DFT results

Li₄OBr₂ (space group I4/mmm, no. 139) / hybrid DFT (HSE06) / cell parameter a 3.900 angstrom / cell parameter along the c axis 13.84 angstrom / density ρ 3.212 g/cm^3 / average distance from each atom to its closest neighbor 2.151 angstrom / shortest bond length from Li to its first coordination sphere 1.875 angstrom / longest Li bond length in the first coordination shell 1.950 angstrom
Al₆N₅P (space group P31m, no. 157), -1.2% biaxial strain parallel to (0001) / DFT (r2SCAN) / cell parameter a 5.529 angstrom / cell parameter along the c axis 5.194 angstrom / density ρ 3.175 g/cm^3 / average distance from each atom to its closest neighbor 1.918 angstrom / shortest bond length from Al to its first coordination sphere 1.859 angstrom / longest Al bond length in the first coordination shell 1.960 angstrom
ordered Mg₀.₅Cd₀.₂₅Zn₀.₂₅Se (space group Cm, no. 8) / DFT (r2SCAN) / cell parameter a 15.48 angstrom / b 4.188 angstrom / cell parameter along the c axis 7.254 angstrom / density ρ 4.328 g/cm^3 / average distance from each atom to its closest neighbor 2.526 angstrom / β (conventional cell) 117.7 deg
LiCu₂Si (space group Fm3̄m, no. 225), under 5 GPa pressure / DFT-PBEsol / cell parameter a 5.614 angstrom / density ρ 6.087 g/cm^3 / average distance from each atom to its closest neighbor 2.431 angstrom / shortest bond length from Li to its first coordination sphere 2.431 angstrom / longest Li bond length in the first coordination shell 2.431 angstrom [expt.: LiCu2Si (Fm-3m) at ambient pressure: a = 5.776 Å (diffraction)]
ordered AlAs₀.₂Sb₀.₈ (space group Imm2, no. 44), under 1 GPa pressure / DFT (r2SCAN) / cell parameter a 4.279 angstrom / b 21.40 angstrom / cell parameter along the c axis 6.037 angstrom / density ρ 4.185 g/cm^3 / average distance from each atom to its closest neighbor 2.580 angstrom / shortest bond length from Sb to its first coordination sphere 2.643 angstrom
α-ZnP2 (space group P43212), -0.75% uniaxial strain along [001] / DFT (r2SCAN) / cell parameter a 5.069 angstrom / cell parameter along the c axis 18.30 angstrom / density ρ 3.598 g/cm^3 / average distance from each atom to its closest neighbor 2.228 angstrom / shortest bond length from Zn to its first coordination sphere 2.342 angstrom / longest Zn bond length in the first coordination shell 2.395 angstrom [expt.: unstrained ZnP2 (tetragonal, P41212): a = 5.07, c = 18.65 Å, density = 3.51 g/cm³]
tantalum pentoxide (Ta₂O₅) (space group Cmmm, no. 65) / DFT-PBEsol / cell parameter a 3.839 angstrom / b 13.01 angstrom / cell parameter along the c axis 3.860 angstrom / density ρ 7.613 g/cm^3 / average distance from each atom to its closest neighbor 1.933 angstrom / shortest bond length from Ta to its first coordination sphere 1.900 angstrom [expt.: Ta2O5 (orthorhombic): density = 8 g/cm³]
LuScIn₄S₈ (space group C2/m, no. 12), -1% biaxial strain parallel to (010) / DFT (r2SCAN) / cell parameter a 13.43 angstrom / b 7.823 angstrom / cell parameter along the c axis 7.717 angstrom / density ρ 4.678 g/cm^3 / average distance from each atom to its closest neighbor 2.578 angstrom / shortest bond length from S to its first coordination sphere 2.536 angstrom